Simulation summary

Within r2SCAN+D3(BJ), W4Se7Te [Pm] (-0.8% biaxial strain in the (001) plane) is found to have a calculated E_gap of 1.1 eV.

Mg14CuMnO16 [P4/mmm] was studied in PBE (remark: doubtful), where its near-Fermi-level density of states (DOS, window half-width ≈ 0.4 eV) equals 0.102 states/eV per atom and its spin polarisation near the Fermi level equals 43.41 %.

MgNd [P4/mmm] (-1% biaxial strain in the (001) plane) was studied in PET-OMat-S (machine-learned potential), where its ΔE vs. the undeformed cell equals 0.628 meV atom⁻¹ and its mean in-plane normal stress in the tension-positive convention equals -0.345 GPa.

Within r2SCAN, Cd4Hg2SSe5 [P3m1] (uniaxially strained by -1% along [0001]) is found to have a ΔE vs. the undeformed cell of 0.588 meV atom⁻¹ and a σ (uniaxial, tension positive) of -0.587 GPa.

La4ZnAs4O [P-43m] (-1.5% (001) biaxial strain) was studied in PBEsol, where its density equals 6.479 g/cc, its nearest-neighbor distance averaged over all atoms equals 2.409 Å, its min. La–1NN distance equals 2.376 Å, its longest La–X distance (X = first-shell neighbor) equals 2.376 Å and its lattice strain perpendicular to the (001) planes equals 1.194 %.

Within EAM (force field), CoAg [P-6m2] (uniaxially strained by -3% along [11-20]) is found to have a ΔE vs. the undeformed cell of 6.421 meV atom⁻¹ and a σ (uniaxial, tension positive) of -4.993 GPa.

Within r2SCAN, BaCaFeNbO6 [F-43m] (on the lattice of SrCaFeNbO6) is found to have a calculated E_gap of 0.0 eV.

Within PBE+D3, Ag2Se [Pn-3m] (remark: doubtful) is found to have an average electron effective mass of 0.27 m_0. Experiment gives Ag2Se (P212121) an electron mass of 0.19 m_e (in equilibrium with silver).

Within r2SCAN, W2CoPt [Pmm2] is found to have a near-Fermi-level density of states (DOS, window half-width ≈ 0.2 eV) of 0.526 states/eV per atom and a Fermi velocity averaged over the Fermi surface of 4.835 10⁵ m/s.

Within PBEsol, rocksalt RbCl [Fm-3m] (remark: without LO-TO splitting) is found to have a highest optical phonon frequency at Γ of 113 cm⁻¹. Measurements on RbCl (Fm-3m) find a highest zone-centre phonon of 118 cm⁻¹ (film, far-infrared transmission).

Within LDA, ordered Sn0.5Ge0.5Te2 [P-3m1] (remark: without LO-TO splitting) is found to have a highest optical phonon frequency at Γ of 156 cm⁻¹.

Y2HfTiO7 [Cm] (+1% (100) biaxial strain) was studied in GLLB-SC, where its calculated lowest direct band-gap energy E_dir equals 6.889 eV.